Calculated properties

According to r2SCAN+rVV10, K8Pb3MgCl16 (C2/m) has a cell volume per atom of 29.5 Å³ per atom. At the r2SCAN+rVV10 level, β-PbCsIBr2 shows a cell volume per atom of 41.5 Å³ per atom. At the r2SCAN+rVV10 level, hexagonal CuSr (P63/mmc, No. 194) shows a cell volume per atom of 30.6 Å³ per atom. According to HSE06+D3, rhombohedral AlCdAsSe (R3m, No. 160) has a cell volume per atom of 24.5 Å³ per atom. At the r2SCAN+rVV10 level, tetragonal Hg4Na8Rb (I4/mmm, No. 139) shows a cell volume per atom of 29.6 Å³ per atom. According to r2SCAN, tetragonal ScMg6LiO8 (P4/mmm, No. 123) has a cell volume per atom of 9.4 Å³ per atom. At the r2SCAN+rVV10 level, monoclinic Ca2Ge3O8 (C2/m, No. 12) shows a cell volume per atom of 11.5 Å³ per atom. At the r2SCAN+rVV10 level, AgInSnSe4 (I-4) shows a cell volume per atom of 27.8 Å³ per atom. According to r2SCAN, tetragonal TlTh2 (I4/mcm, No. 140) has a cell volume per atom of 31.2 Å³ per atom. At the r2SCAN level, tetragonal OsLa16Si11 (P-4, No. 81) (spin-restricted) shows a cell volume per atom of 28.8 Å³ per atom. At the PBEsol level, rhombohedral WTi3C4 (R-3m, No. 166) shows a cell volume per atom of 10.0 Å³ per atom. According to r2SCAN, tetragonal Mn2LuSi2 (I4/mmm, No. 139) has a cell volume per atom of 15.2 Å³ per atom. According to r2SCAN, alpha-Sc has a cell volume per atom of 24.9 Å³ per atom. Measurements on Sc (P63/mmc) find a volume of 24.81 Å³/atom (diffraction). According to r2SCAN+U, monoclinic Ni3Tl2F8 (C2/m, No. 12) has a cell volume per atom of 16.0 Å³ per atom. At the r2SCAN level, Mo24IrSi7 (Im-3) shows a cell volume per atom of 14.7 Å³ per atom. According to r2SCAN, CaPd5 (P6/mmm) has a cell volume per atom of 17.9 Å³ per atom. Experiment gives it a volume of 16.15 Å³/atom (diffraction).